First-principles data

DFT (r2SCAN) gives Bi substituting for P in zinc-blende BP in F-43m (1 in 27) (remark: doubtful) a substitution energy of 4.28 eV.
DFT (LDA) predicts that the tetragonal RhPd₃ (100) surface in #139 (film thickness 3.9 Å) (remark: doubtful: the average over energy may be far from the value at the Fermi level itself, and can even change the other way) has a density of states N(E) averaged over approximately EF ± 0.2 eV of 2.217 states/eV per atom.
HSE06+D3(BJ) predicts that a 2D form of trigonal titanium diselenide (TiSe₂) in #165 (thickness of 2 layers) (remark: doubtful) has a calculated direct band gap of 0.289 eV. Experimentally, TiSe2 (P-3c1) has a band gap of 0.09 eV (film, 3 layers, 10 K, ARPES).
PET-OMat-S (machine-learned potential) predicts that a neutral Se-site vacancy (V_{Se}) (site 1 of 4) in monoclinic RbCrSnSe₄ in #6 (pure-element reservoirs, 28-atom supercell) (remark: doubtful: the cells may differ in a second way, such as a distortion that only some of them made, so their differences needn't come from the stated change) has a defect formation energy of 1.12 eV.
BEEF-vdW gives monoclinic ZrSn₂PtSe₈ in #5 a calculated direct band gap of 0.570 eV.
hybrid DFT (HSE06) predicts that tetragonal Cu₂La₂O₂SSe in #99 has a calculated bandgap of 2.86 eV.
PET-MAD-S 1.6 (machine-learned potential) gives Ag3Cu2 in P4mm a volume of 15.0 Å^3/atom.
rVV10 predicts that Cl substituting for I (Cl_{I}) (2-fold site) in rhombohedral PtPbBi₆I₁₂ in #148 (on 1 of 24 sublattice sites) has a substitution energy of -0.36 eV.